Simulation summary

| Formula | Space group | Theory | Volume [Å³/atom] | experimental value |
|---|---|---|---|---|
| wurtzite CoO | P63mc | r2SCAN | 11.5 | CoO (Fm-3m): volume 9.71 Å³/atom (diffraction) |
| RhPS | Pca2₁ | r2SCAN+rVV10 | 15.0 | - |
| Cs2CaGeCl6 | Fm-3m | r2SCAN+rVV10 | 30.1 | - |
| Ga₄BaTe₇ | Pmn2₁ | r2SCAN | 34.1 | - |